At the PET-OMat-S (machine-learned potential) level, Co3Fe3Ge2LiSi2 [#160] shows an elastic stiffness constant C44 of 57.30 GPa, a highest Γ-point phonon frequency of the simulation cell of 512.5 cm^-1, an energy relative to the composition-weighted average of LiCo3Fe3Ge4 and LiCo3Fe3Si4 in their R3m forms of 8.257 meV atom⁻¹, a VRH Poisson's ratio of 0.294, a polycrystalline longitudinal sound velocity of 6.112 km s⁻¹ and a polycrystalline transverse sound velocity of 3.304 km s⁻¹.

At the WC level, Co6Ni3Ta2V [#160] (remark: doubtful: it includes the strain energy of another functional's geometry) shows an energy relative to the composition-weighted average of VCo2Ni and TaCo2Ni in their R-3m forms of 15.07 meV atom⁻¹.

At the SevenNet-0 (machine-learned potential) level, a neutral Zr vacancy in Sr2HfZrO6 [Pmna] (40-atom cell, from the pure elements) shows an E_form of 15.74 eV.

According to DFT (PBEsol), In3O6Sc [#7] has an electron band mass of 0.25 m0.

According to DFT (LDA), an ultrathin sheet of BrINi [#160] (1 layer) has a maximum site-projected spin moment of 1.234 μ_B.

According to DFT (r2SCAN), Bi substituting for Sn in half-Heusler ScAuSn [F-43m] (1 in 8) (remark: doubtful: it includes the strain energy of another functional's geometry) has a substitution energy of 0.96 eV.

At the DFT (PBEsol) level, a neutral H interstitial in beta-tin Si [I41/amd] (32-atom cell) shows a largest displacement of a host atom of 0.414 Å.

At the DFT (LDA) level, Al3Co(11-20) [#166] (7.0 Å film) (remark: doubtful: it includes the strain energy of another functional's geometry) shows a surface energy of 1.77 J/m^2.

According to hybrid DFT (HSE06), BrIn(010) [#63] (18.1 Å film) has a calculated direct band gap of 1.885 eV. Experiment gives bulk BrIn (Cmcm) a smallest direct gap of 2.33 eV (2 K, polarised reflection).

At the DFT (LDA) level, Si3CGe2 [P3m1] (remark: doubtful: it includes the strain energy of another functional's geometry) shows a ΔEf of 0.34 eV/atom.

At the AM05 level, C2TaTi [#166] shows a density of states N(E) averaged over approximately EF ± 0.4 eV of 0.290 states/eV per atom.

At the PBE+D3(BJ) level, a sheet of α-PtO2 [P-3m1] (2 layers) shows a cleaving energy of 0.49 J/m^2.

At the Stillinger-Weber (force field) level, SSeZn2 [#186] shows a V/N of 21.4 Å³/atom.

At the DFT (PBEsol) level, AlAs2Ga2Sb [#1] shows a calculated E_gap (HOMO-LUMO) of 0.074 eV.

At the DFT (PBE) level, AlGa3N8Y4 [#6] shows a density ρ of 4.825 g/cc, a nearest-neighbor distance averaged over all atoms of 2.029 Å, a unit cell dimension a of 6.502 Å, a b-axis length of 3.503 Å, a cell parameter along the c axis of 10.64 Å and a β (conventional cell) of 91.42 °.

At the PET-MAD-S 1.6+D3(BJ) (machine-learned potential) level, As3GaIn2 [#8] shows a V/N of 26.1 Å³/atom.

According to DFT (PBE), CdSe [#225] has a V/N of 23.7 Å³/atom. When CdSe (P63mc) is measured, the volume is 28.05 Å³/atom (diffraction).

At the rSCAN level, Ga4Sr(100) [#139] (8.8 Å film) (remark: doubtful: it includes the strain energy of another functional's geometry) shows a surface energy of 0.72 J/m^2.

At the MS2 level, Fe substituting for Pt (Fe_{Pt}) (site 1 of 5) in Pt5S7Se3 [#156] (20% Fe) shows a density of states N(E) averaged over approximately EF ± 0.4 eV of 0.211 states/eV per atom, a DOS spin polarization near EF of -29.49 %, a total spin magnetic moment of the cell of 1.325 μ_B and a maximum site-projected spin moment of 1.194 μ_B.

At the PET-OMat-S (machine-learned potential) level, the (11-20) surface of ZrTiN2 [P-6m2] (4.6 Å film) shows a surface energy of 2.10 J/m^2.

At the DFT (PBEsol) level, Al2NiRu(110) [#123] (8.4 Å film) shows an E_vac − EF of 4.87 eV.

According to LDA (VWN), alpha-W(111) (14.6 Å film) has a calculated band gap of 0.00 eV. In experiments on bulk W (Im-3m), the band gap is 0 eV (a metal, no gap).

At the SevenNet-l3i5+D3(BJ) (machine-learned potential) level, MgO3Si [#161] (remark: without LO-TO splitting) shows a maximum zone-center phonon frequency (no LO-TO splitting) of 809 cm^-1. In the lab, MgO3Si (R-3) shows a highest zone-centre phonon of 802 cm⁻¹ (powder, 293 K, Raman spectroscopy).

According to r2SCAN+D3(BJ), wurtzite AlN(10-10) (16.3 Å film) has a calculated direct band gap of 3.384 eV. As measured, bulk AlN (wurtzite, P63mc) has a band gap of 6.2 eV (300 K, direct).

According to DFT (PBEsol), rock-salt LuSe has a V/N of 21.4 Å³/atom. In the lab, it shows a volume of 21.67 Å³/atom (diffraction).

According to DFT (PBE), GePd2Si(010) [#26] (18.8 Å film) has a surface energy of 1.41 J/m^2.

According to DFT (r2SCAN), Cu substituting for Au (Cu_{Au}) in B2 AuMg (1 in 16) has a density of states N(E) averaged over approximately EF ± 0.4 eV of 0.267 states/eV per atom.

At the TPSS level, wurtzite BP(10-10) (5.5 Å film) shows an IP of 5.41 eV.

At the DFT (r2SCAN) level, Ag5Cl2PS4 [#38] shows a calculated band gap of 1.83 eV. Experimentally, it has an optical gap of 2.71 eV (at room temperature, by diffuse reflectance).

According to DFT (PBEsol), ClGePSn(11-20) [#160] (7.8 Å film) has a nearest-neighbor distance averaged over all atoms of 2.506 Å, a film thickness (nucleus to nucleus) of 6.388 Å and a closest atom–atom distance of 2.411 Å.

According to DFT (LDA), an ultrathin sheet of CdI2-type Cl2Mg (1 layer) (remark: doubtful: it includes the strain energy of another functional's geometry) has a ΔEf of -2.07 eV/atom.

According to DFT (r2SCAN), L10 NiZn(110) (9.4 Å film) has a nearest-neighbor distance averaged over all atoms of 2.455 Å, a film thickness (nucleus to nucleus) of 7.791 Å and a closest atom–atom distance of 2.411 Å.